Calculated properties

According to r2SCAN+rVV10, ZrGeSb in P4/nmm has a density ρ of 7.54 g/cc, a cohesive energy of 4.96 eV atom⁻¹ and a total density of states (TDOS) at EF of 0.31 per eV per atom.
According to DFT-r2SCAN, YNi2Si2 in I4/mmm has a V/N of 14.8 Å3/atom. In the lab, it shows a volume of 14.97 Å³/atom (diffraction).
According to our DFT code (r2SCAN, Freysoldt), 3-fold VO beside the dopant in Sr-doped polar HfO2 with Δμ(O) = −4.5 eV (remark: Fermi level 2 eV below the conduction edge) has a formation energy of 1.89 eV.
According to DFT-r2SCAN, CsPb4LaF12 in C2 has a calculated band gap Eg of 5.07 eV.
According to r2SCAN+rVV10, a ThIr3Sn2(10-11) slab in P6/mmm (remark: perhaps lowered by a distortion) has a specific surface energy of 1.06 J/m².
At the DFT-HSE06 level, Y2CI2 in R-3m shows a calculated band gap Eg of 1.14 eV.
At the DFT-r2SCAN level, molybdenum borosilicide (T2) shows a calculated band gap Eg of 0.00 eV. In the lab, Mo5SiB2 (I4/mcm) shows a band gap of 0 eV (Mo5SiB2 type (T2 phase), a metal, no gap).
According to DFT-HSE06, ZnSnAs2P12 in Pnma has a Heyd–Scuseria–Ernzerhof (HSE06) energy gap Eg of 1.14 eV.
At the DFT-PBE level, KRu2P2 in I4/mmm shows a calculated band gap Eg of 0.00 eV.
According to DFT-r2SCAN, marcasite-type copper diselenide has a V/N of 19.6 Å3/atom. In the lab, it shows a volume of 19.43 Å³/atom (diffraction).
At the r2SCAN+rVV10 level, the (210) surface of ThPd in Pnma shows a specific surface energy of 1.34 J/m².
According to DFT-r2SCAN, V2ZnGaN in P3m1 has a V/N of 12.3 Å3/atom.
At the HSE06, with the vacuum from r2SCAN+rVV10 level, a CuBeSeI(001) slab in P-4m2 shows an ionisation potential at the HSE06 level of 5.49 eV and a hybrid-functional (HSE06) electron affinity at the most stable facet of 2.97 eV.
At the DFT-r2SCAN level, HeZr6Nb4Ge6 in P-31m (non-spin-polarized) shows a formation enthalpy of -0.58 eV atom⁻¹.
At the HSE06+D3 level, lutetium oxide iodide in P4/nmm shows a V/N of 21.7 Å3/atom. Measurements on it find a volume of 22.80 Å³/atom (293 K, diffraction).
At the evGW0 from r2SCAN level, 2H-AuAlO2 shows a minimum direct band gap (evGW0) of 2.87 eV.
At the r2SCAN+rVV10 level, a Ba5Si3(112) slab in I4/mcm (same facet, different termination) shows a specific surface energy of 0.60 J/m².
At the DFT-r2SCAN level, Pt3Zn in P2/m shows a density ρ of 18.26 g/cc, an energy above the lowest-energy combination of other phases of 38 meV/atom, a cohesive energy of 4.95 eV atom⁻¹ and a total density of states (TDOS) at EF of 0.76 per eV per atom.
According to HSE06+D3, Pb2SnClF5 in P4mm has a V/N of 17.2 Å3/atom.
At the VASP (rev-vdW-DF2) level, SiO2 (ATO, 355 K, 0.8 bar) (Xe/Kr mixture with 20% Xe, desorption pressure 0.02 bar) shows a working capacity of 0.487 mmol/g.
At the DFT-r2SCAN level, Ra2P2O7 in Pnma shows a density ρ of 5.36 g/cc, an energy above the lowest-energy combination of other phases of -27 meV/atom and a cohesive energy of 5.65 eV atom⁻¹.
At the DFT-r2SCAN level, ErBe2Si2 in I4/mmm shows a density ρ of 5.55 g/cc and a total density of states (TDOS) at EF of 0.332 per eV per atom.
According to our DFT code (PBEsol), Al2O3: α-Al2O3 with 1 Ga and 1 O added, and 1 Al removed, structure 8a6139 has a ΔE vs. initial structure of -0.23 eV.
At the DFT-r2SCAN level, HfIrGe in Pnma shows a V/N of 16.4 Å3/atom.